GFN1-xTB (tight binding) gives anatase TiO2 in #141 (uniaxial ε_[001] = +2%, ε_⊥ = 0) a wavenumber of the lowest-lying optical phonon at the Brillouin zone centre (negative if imaginary) of -98.73 cm⁻¹.
MEAM (force field) predicts that α-Ti in P63/mmc (+1.5% biaxial strain in the (0001) plane, other dimensions held) has a wavenumber of the lowest-lying optical phonon at the Brillouin zone centre (negative if imaginary) of 169.9 cm⁻¹.
PET-OMAD-S (machine-learned potential) gives hexagonal close-packed Tl ((0001) biaxial strain, ε = -0.5%) a wavenumber of the lowest-lying optical phonon at the Brillouin zone centre (negative if imaginary) of 25.58 cm⁻¹.
GGA-PBE predicts that HgZnSeTe in R3m (+2.4% biaxial strain in the (0001) plane) has a wavenumber of the lowest-lying optical phonon at the Brillouin zone centre (negative if imaginary) of 29.23 cm⁻¹.
SevenNet-0 (machine-learned potential) gives Ba2OTe in #166 a wavenumber of the lowest-lying optical phonon at the Brillouin zone centre (negative if imaginary) of -73.54 cm⁻¹.
GGA-PBE predicts that ScY in #187 ((0001) biaxial strain, ε = -1.2%) has a wavenumber of the lowest-lying optical phonon at the Brillouin zone centre (negative if imaginary) of 108.5 cm⁻¹.
GGA-PBEsol gives CGe4Si7 in #8 a wavenumber of the lowest-lying optical phonon at the Brillouin zone centre (negative if imaginary) of 60.69 cm⁻¹.
GGA-PBEsol gives LaLiO2 in #166 a wavenumber of the lowest-lying optical phonon at the Brillouin zone centre (negative if imaginary) of -110.6 cm⁻¹.
SevenNet-0 (machine-learned potential) predicts that NbTiPb2O6 in #123 has a wavenumber of the lowest-lying optical phonon at the Brillouin zone centre (negative if imaginary) of -60.60 cm⁻¹.
GGA-PBE predicts that ZnMgO2 in #156 (under 5 GPa) has a wavenumber of the lowest-lying optical phonon at the Brillouin zone centre (negative if imaginary) of 128.4 cm⁻¹, a mean electronic dielectric constant ε_∞ of 3.706 and a directionally averaged long-wavelength refractive index of 1.925.
PET-OMat-S (machine-learned potential) predicts that Ti2NBr in P-6m2 (+1% biaxial strain in the (0001) plane) has a wavenumber of the lowest-lying optical phonon at the Brillouin zone centre (negative if imaginary) of 168.5 cm⁻¹.
SevenNet-l3i5 (machine-learned potential) gives rhombohedral Al4C3 in #166 (+3.6% biaxial (11-20) strain at constant perpendicular cell length) a wavenumber of the lowest-lying optical phonon at the Brillouin zone centre (negative if imaginary) of 170.2 cm⁻¹.
r²SCAN predicts that CdKSb in #129 has a wavenumber of the lowest-lying optical phonon at the Brillouin zone centre (negative if imaginary) of 26.31 cm⁻¹.
PET-OMat-S (machine-learned potential) gives a sheet of GeS a wavenumber of the lowest-lying optical phonon at the Brillouin zone centre (negative if imaginary) of 87.86 cm⁻¹.
As measured, SiC (4-layer polytype, P63mc) has a size of the birefringence of 0.0543 (doped, at 584 nm, interference fringes in a prism). As measured, unstrained SiC (4-layer polytype, P63mc) has an electronic permittivity of 6.78 (along c, fit to measured refractive indices). As measured, unstrained SiC (4H, P63mc) has a refractive index of 2.7 (298 K). r²SCAN gives 4H-SiC ([0001] axis strained uniaxially by +3%) a wavenumber of the lowest-lying optical phonon at the Brillouin zone centre (negative if imaginary) of 198.8 cm⁻¹, a mean electronic dielectric constant ε_∞ of 6.718, a directionally averaged long-wavelength refractive index of 2.592 and a birefringence (n_e − n_o) of 0.100.
EAM (force field) gives NiFeCo in #156 a wavenumber of the lowest-lying optical phonon at the Brillouin zone centre (negative if imaginary) of 101.7 cm⁻¹.